When a (100) slab of CdZn4Te5 (I-4) (4.9 Å thick layer) is calculated with DFT-HSE06, the conduction band minimum below the vacuum level is 3.14 eV.
We ran DFT-r2SCAN on the In(Ge) defect in melilite-type Sr2MnGe2OS6 (1 out of 8) (remark: not the ground state) and found that its net spin magnetization integrated over the cell is 19 μ_B and its largest atomic spin magnetic moment is 4.239 μ_B.
In experiments on undoped CuAlS2 (I-42d), the band gap is 3.46 eV. When the Pt(Al) defect in chalcopyrite CuAlS2 (1 out of 8) is calculated with DFT (LDA) (remark: doubtful: the moment doesn't fit the electron count, so bands are partly filled on this k-mesh), the calculated largest spacing between adjacent energy levels near the Fermi level is 1.001 eV and the calculated highest occupied to lowest unoccupied eigenvalue gap is 0.000 eV.
We ran PET-OMAD-S (machine-learned potential) on the (11-20) surface of Sc4Ru2PdGa (R-3m) (11.4 Å film) and found that its γ_surf is 1.55 J m-2.